Formula	Symmetry	Case	Theory	Remark	Result	measured
monoclinic CsAuF$_5$	C2/m	-	MS1	-	density of electronic states g(E) within roughly 0.2 eV on either side of the Fermi level 0.059 states/eV per atom	-
monoclinic Al$_7$Sn$_3$	C2/m	-	HSE06	-	calculated band gap 0.00 eV	-
trigonal MgCd$_2$S$_3$	P$\bar{3}$m1	(0001) in-plane biaxial strain of -1%	r²SCAN	-	minimum optical phonon frequency ω$_{min}$ at the Γ point (imaginary modes negative) 79.10 cm-1; directionally averaged lattice thermal conductivity κ$_L$ at room temperature 2.533 W m⁻¹ K⁻¹; lattice contribution to the thermal conductivity normal to the c axis at room temperature 2.626 W m⁻¹ K⁻¹; c-axis κ$_{lat}$ at room temperature 2.347 W m⁻¹ K⁻¹; average κ$_L$ at room temperature (isotopically pure) 2.546 W m⁻¹ K⁻¹	-
rhombohedral MnHfF$_6$	R$\bar{3}$	-	WC	-	net magnetization 0.62 μB/atom	-
rhombohedral Pb$_3$Nb$_2$O$_8$	R$\bar{3}$m	using the Ba$_3$Nb$_2$O$_8$ cell parameters	DD-RSH-CAM	-	calculated minimum direct energy gap 5.254 eV	-
orthorhombic CsBi$_2$F$_7$	Cmmm	+0.75% uniaxial strain parallel to [001]	r²SCAN	-	minimum optical phonon frequency ω$_{min}$ at the Γ point (imaginary modes negative) -83.65 cm-1	-
trigonal VWCN	P3m1	-	GGA-PBEsol	-	bulk modulus K 369 GPa	-
orthorhombic MgCd$_2$Zn$_2$Se$_5$	Imm2	-	PET-OMat-S (machine-learned potential)	-	minimum optical phonon frequency ω$_{min}$ at the Γ point (imaginary modes negative) 37.07 cm-1; directionally averaged lattice thermal conductivity κ$_L$ at room temperature 5.308 W m⁻¹ K⁻¹; average κ$_L$ at room temperature (isotopically pure) 5.433 W m⁻¹ K⁻¹	-
rhombohedral Ta$_2$NiAl$_3$	R$\bar{3}$m	-	GGA-PBEsol	-	bulk modulus K 181 GPa	-
tetragonal K$_4$IClBr$_2$	I$\bar{4}$	-	WC	-	calculated minimum direct energy gap 4.132 eV	-
SrSnO3	R-3	-	r²SCAN	-	total (electronic + ionic) dielectric constant 10.3	SrSnO3 (perovskite, Pnma): static permittivity 18 (ceramic, 293 K, at 1 MHz)
trigonal YAgS$_2$	P3m1	-	GGA-PBEsol	-	V/N 22.3 Å^3/atom	-
cubic MgCd$_3$O$_4$	P$\bar{4}$3m	-1.5% uniaxial strain parallel to [110]	HSE06	-	calculated minimum direct energy gap 1.806 eV; elastic strain energy 0.830 meV atom⁻¹; uniaxial stress (tension positive) -1.182 GPa	-
tetragonal Ca$_2$InGaAs$_2$	P4mm	under 3 GPa pressure	LDA	-	density of electronic states g(E) within roughly 0.2 eV on either side of the Fermi level 0.301 states/eV per atom	-
hexagonal HfLiZn	P$\bar{6}$m2	-	LDA	-	formation energy per atom -0.01 eV per atom	-
rhombohedral CuAlSn$_2$O$_6$	R3	under 8 GPa pressure	PET-OMat-S (machine-learned potential)	without LO-TO splitting	maximum zone-center phonon frequency (no LO-TO splitting) 667 cm-1	-
trigonal KLuSe$_2$	P$\bar{3}$m1	(10$\bar{1}$0) in-plane biaxial strain of +2%	r²SCAN	-	total (electronic + ionic) dielectric constant 12.0	-
tetragonal BaCaAg$_2$Te$_2$F$_2$	P4mm	using the BaSrAg$_2$Te$_2$F$_2$ cell parameters	r²SCAN	-	total (electronic + ionic) dielectric constant 20.2	-
tetragonal Ca$_2$ZnWO$_6$	I4/m	-	HSE06	-	V/N 11.8 Å^3/atom	-
rhombohedral BaGeO$_3$	R$\bar{3}$	(11$\bar{2}$0) in-plane biaxial strain of -0.5%	GGA-PBEsol	without LO-TO splitting	maximum zone-center phonon frequency (no LO-TO splitting) 670 cm-1	-
GeSi2N4	Fd-3m	at 2.5 GPa	r²SCAN	-	lattice parameter along the a axis 7.865 Å; density ρ 5.046 g/cm^3; mean nearest-neighbour (NN) spacing 1.865 Å; minimum distance from Si to its nearest neighbors 1.880 Å; d$_{max}$ from Si to its first coordination shell 1.880 Å; volumetric strain -0.840 %	-
cubic La$_3$YO	Pm$\bar{3}$m	-	BEEF-vdW	-	bulk modulus K 52 GPa	-
monoclinic AgSi	P2$_1$/m	using the MgSi cell parameters	HSE06	-	density of electronic states g(E) within roughly 0.2 eV on either side of the Fermi level 0.159 states/eV per atom; mean Fermi speed 11.25 10⁵ m/s	-
Rb2AlH5	P4/mmm	-	GGA-PBEsol	without LO-TO splitting	maximum zone-center phonon frequency (no LO-TO splitting) 1464 cm-1	-
orthorhombic Ba$_2$Cd$_2$Cu$_4$ZnHg	C222	-	PET-MAD-S 1.6 (machine-learned potential)	-	G$_H$ 16.16 GPa; Hill Young's modulus E$_H$ 43.97 GPa; Γ-point frequency of the computational cell's topmost phonon branch 163.9 cm-1; ΔE$_{mix}$ vs. I$\bar{4}$m2 BaCdCu$_2$Zn and I$\bar{4}$m2 BaCdCu$_2$Hg -3.004 meV atom⁻¹; Voigt-Reuss-Hill Poisson ratio ν$_{VRH}$ 0.361; polycrystalline P-wave velocity 3.119 km s⁻¹	-
monoclinic SrGe	P2$_1$/m	-	MACE-MPA-0 (machine-learned potential)	-	V/N 29.2 Å^3/atom	SrGe (Cmcm): volume 28.46 Å³/atom (diffraction)
YHfIr2Al	I-4m2	-	r²SCAN	-	density ρ 11.45 g/cm^3; mean nearest-neighbour (NN) spacing 2.722 Å; lattice parameter along the a axis 4.109 Å; length of lattice vector c 11.66 Å; mean distance between the hafnium site and the 8 closest atoms 2.759 Å	-
wurtzite AlN	P63mc	-1% uniaxial strain along [0001]	r²SCAN	-	avg. transverse strain ε$_T$ 0.201 %	-
rhombohedral In$_3$Ga$_2$P$_4$Sb	R3m	-	LDA	-	formation energy per atom -0.17 eV per atom	-
trigonal GaSiO$_3$	P$\bar{3}$1m	-	r²SCAN0	-	calculated minimum direct energy gap 6.388 eV	-
hexagonal LaCu	P6$_3$/mmc	-	rSCAN	-	formation energy per atom -0.07 eV per atom	-
cubic Ca$_3$NF$_3$	Pm$\bar{3}$m	-	GGA-PBEsol	-	hole effective mass (harmonic mean over directions) 0.633 m_0; G$_H$ 55.76 GPa; Hill Young's modulus E$_H$ 136.0 GPa; elastic constant C$_{11}$ 177.6 GPa; elastic constant C$_{12}$ 32.44 GPa	-